Calculated properties

r2SCAN meta-GGA predicts that AgCuPS4 (space group I-4) (+1.5% biaxial strain parallel to (001)) (remark: doubtful: the average over energy may be far from the value at the Fermi level itself, and can even change the other way) has a DOS within ~0.2 eV of E_F of 0.611 states/eV per atom. HSE06 hybrid DFT gives CsCl-type ruthenium aluminide (+0.8% biaxial strain parallel to (110)) a volume per atom of 13.3 Å3/atom. As measured, unstrained RuAl (Pm-3m) has a volume of 13.39 Å³/atom (diffraction).